DFT-r2SCAN run on NaAg₂ (No. 227) finished: frequency of the lowest Γ-point optical mode (negative values denote imaginary frequencies) = 59.18 cm⁻¹
DFT-PBE run on Ba₂AgSb (No. 225) finished: frequency of the lowest Γ-point optical mode (negative values denote imaginary frequencies) = 55.97 cm⁻¹
PET-OMat-S (machine-learned potential) run on Ag₂SnWO₆ (No. 148) finished: frequency of the lowest Γ-point optical mode (negative values denote imaginary frequencies) = 65.63 cm⁻¹
DFT-PBEsol run on CaF₂ (No. 136) finished: frequency of the lowest Γ-point optical mode (negative values denote imaginary frequencies) = 49.17 cm⁻¹, average electronic part of the relative permittivity = 2.131, static refractive index n(0) averaged over directions = 1.460, refractive index difference ne − no = 0.034 [observed: CaF2 (Fm-3m): refractive index = 1.434 (average index), size of the birefringence = 0.0025 (evaporated film, from columnar microstructure, optic axis normal to film); CaF2 (fluorite, Fm-3m): electronic permittivity = 2.05 (300 K, FT-IR reflectivity and transmittance with Lorentz fit)]
Stillinger-Weber (force field) run on CdHg₄ZnSe₆ (No. 8) finished: frequency of the lowest Γ-point optical mode (negative values denote imaginary frequencies) = 52.03 cm⁻¹
DFT-PBEsol run on alpha2-Ti₃Ga, -1.5% uniaxial strain along [11-20] finished: frequency of the lowest Γ-point optical mode (negative values denote imaginary frequencies) = 131.7 cm⁻¹
DFT-PBE run on InBN₂ (No. 156) finished: frequency of the lowest Γ-point optical mode (negative values denote imaginary frequencies) = 137.1 cm⁻¹
DFT-PBE run on Heusler LiAg2Sn (Fm-3m) finished: frequency of the lowest Γ-point optical mode (negative values denote imaginary frequencies) = 80.64 cm⁻¹
DFT-PBE run on AuZnAl (F-43m), on the lattice of PtZnAl finished: frequency of the lowest Γ-point optical mode (negative values denote imaginary frequencies) = 192.9 cm⁻¹
DFT-PBE run on RuWN₂ (No. 123) finished: frequency of the lowest Γ-point optical mode (negative values denote imaginary frequencies) = -274.9 cm⁻¹
PET-OMat-S (machine-learned potential) run on MnPtSb (No. 216) finished: frequency of the lowest Γ-point optical mode (negative values denote imaginary frequencies) = 161.0 cm⁻¹
SevenNet-l3i5 (machine-learned potential) run on ScPb₂TaO₆ (No. 25) finished: frequency of the lowest Γ-point optical mode (negative values denote imaginary frequencies) = -65.68 cm⁻¹
DFT-PBE run on Rb₂Mg₂SbBi (No. 99), -2% uniaxial strain along [001] finished: frequency of the lowest Γ-point optical mode (negative values denote imaginary frequencies) = 55.91 cm⁻¹
GFN1-xTB (tight binding) run on wurtzite AlAs (P63mc), +1% biaxial strain in the (0001) plane finished: frequency of the lowest Γ-point optical mode (negative values denote imaginary frequencies) = 40.83 cm⁻¹
r²SCAN+D3(BJ) run on anatase TiO2 (I41/amd) finished: frequency of the lowest Γ-point optical mode (negative values denote imaginary frequencies) = 142.8 cm⁻¹, average electronic part of the relative permittivity = 6.007, static refractive index n(0) averaged over directions = 2.451, refractive index difference ne − no = -0.092 [observed: electronic permittivity = 6.25 (anatase, at 600 nm), refractive index = 2.6 (anatase, at 589 nm, single listed index), size of the birefringence = 0.073 (anatase, at 589 nm)]
Stillinger-Weber (force field) run on MoSeTe, sheet, -1.2% biaxial strain in its plane finished: frequency of the lowest Γ-point optical mode (negative values denote imaginary frequencies) = 136.5 cm⁻¹
DFT-PBE run on Zn2Ta2O7 (Fd-3m) finished: frequency of the lowest Γ-point optical mode (negative values denote imaginary frequencies) = -119.5 cm⁻¹, average electronic part of the relative permittivity = 5.999, static refractive index n(0) averaged over directions = 2.449, refractive index difference ne − no = 0.000
PET-OMat-S (machine-learned potential) run on VNi₃GeSi₃ (No. 6) finished: frequency of the lowest Γ-point optical mode (negative values denote imaginary frequencies) = 111.8 cm⁻¹
PET-OMat-S (machine-learned potential) run on Mn₃Co₃Si₂ (No. 115) finished: frequency of the lowest Γ-point optical mode (negative values denote imaginary frequencies) = 119.8 cm⁻¹
MACE-MPA-0 (machine-learned potential) run on Zr₂PtNiSn₂ (No. 160) finished: frequency of the lowest Γ-point optical mode (negative values denote imaginary frequencies) = 86.44 cm⁻¹
DFT-PBE run on α-GeTe, +1.6% biaxial strain in the (0001) plane, other dimensions held finished: frequency of the lowest Γ-point optical mode (negative values denote imaginary frequencies) = 81.61 cm⁻¹
SevenNet-l3i5 (machine-learned potential) run on Ga-I, +1.2% biaxial strain in the (100) plane finished: frequency of the lowest Γ-point optical mode (negative values denote imaginary frequencies) = 49.06 cm⁻¹
GFN1-xTB (tight binding) run on InGa₂N₃ (No. 119), +1% biaxial strain in the (001) plane finished: frequency of the lowest Γ-point optical mode (negative values denote imaginary frequencies) = 89.21 cm⁻¹
PET-OMAD-S+D3(BJ) (machine-learned potential) run on GaB₄N₃As₂ (No. 8) finished: frequency of the lowest Γ-point optical mode (negative values denote imaginary frequencies) = -118.9 cm⁻¹
SevenNet-0 (machine-learned potential) run on Fe₂Co₅Pd₃ (No. 156) finished: frequency of the lowest Γ-point optical mode (negative values denote imaginary frequencies) = -38.96 cm⁻¹
DFT-PBEsol run on Ca4Bi2O (I4/mmm), -1.5% uniaxial strain along [001] finished: frequency of the lowest Γ-point optical mode (negative values denote imaginary frequencies) = 60.59 cm⁻¹
DFT-PBEsol run on Ti₂PdZn (No. 123) finished: frequency of the lowest Γ-point optical mode (negative values denote imaginary frequencies) = 122.2 cm⁻¹
GFN1-xTB (tight binding) run on In₄GaBN₆ (No. 8) finished: frequency of the lowest Γ-point optical mode (negative values denote imaginary frequencies) = 83.78 cm⁻¹
PET-OMat-S (machine-learned potential) run on marcasite-type RuSb2 (Pnnm), -1.5% biaxial strain in the (100) plane finished: frequency of the lowest Γ-point optical mode (negative values denote imaginary frequencies) = 85.94 cm⁻¹
DFT-PBEsol run on NiW (No. 123) finished: frequency of the lowest Γ-point optical mode (negative values denote imaginary frequencies) = 174.4 cm⁻¹
MACE-MPA-0 (machine-learned potential) run on Cr3CN2 (P-3m1) finished: frequency of the lowest Γ-point optical mode (negative values denote imaginary frequencies) = -67.80 cm⁻¹
PET-OMat-S (machine-learned potential) run on YGaAlN3 (Imm2) finished: frequency of the lowest Γ-point optical mode (negative values denote imaginary frequencies) = -228.3 cm⁻¹